compound & space group & system & theory & remark & top zone-centre optical mode [cm⁻¹] & measured \\
\hline
B2 CoAl & Pm-3m & +2% isotropic strain within the (001) plane & PET-OMat-S (machine-learned potential) & without LO-TO splitting & 312 & - \\
cubic ReO$_{3}$ & Pm-3m & - & DFT-PBE & without LO-TO splitting & 702 & - \\
FeCo$_{4}$Ni$_{3}$ & P-4m2 & - & MEAM (force field) & without LO-TO splitting & 298 & - \\
Na3As-type Na$_{3}$Sb & - & +1.6% isotropic strain within the (0001) plane & DFT-PBE & without LO-TO splitting & 194 & - \\
Al$_{2}$BiAs & P-4m2 & - & SevenNet-l3i5 (machine-learned potential) & without LO-TO splitting & 303 & - \\
Al6P3As2Sb & P3m1 & - & GFN1-xTB (tight binding) & without LO-TO splitting & 462 & - \\
CaZrCo$_{5}$Ni$_{5}$ & Cmm2 & - & MACE-MPA-0 (machine-learned potential) & without LO-TO splitting & 315 & - \\
HfSiO4 & F-43m & - & RPBE & without LO-TO splitting & 1039 & HfSiO4 (I41/amd): highest zone-centre phonon = 1018 cm⁻¹ (Raman spectroscopy) \\
SrMg & Pm-3m & at 4 GPa & PET-MAD-S 1.6 (machine-learned potential) & without LO-TO splitting & 208 & - \\
L10 NiCu & - & - & PET-OMat-S (machine-learned potential) & without LO-TO splitting & 281 & - \\
NiCl$_{2}$ & - & freestanding sheet, lattice parameters set to ZnCl$_{2}$ values & DFT-PBEsol & without LO-TO splitting & 257 & - \\
Cs$_{4}$BiNbBr$_{12}$ & R-3m & - & PET-OMat-S (machine-learned potential) & without LO-TO splitting & 246 & - \\
IrCu & P-6m2 & - & DFT-PBE & without LO-TO splitting & 246 & - \\
BeZnS2 & R3m & +3% biaxial strain in the (0001) plane & DFT-PBEsol & without LO-TO splitting & 569 & - \\
LaBiIn$_{2}$O$_{6}$ & R32 & - & MACE-MPA-0 (machine-learned potential) & without LO-TO splitting & 588 & - \\
GaBAs$_{2}$ & R3m & - & DFT-PBE & without LO-TO splitting & 624 & - \\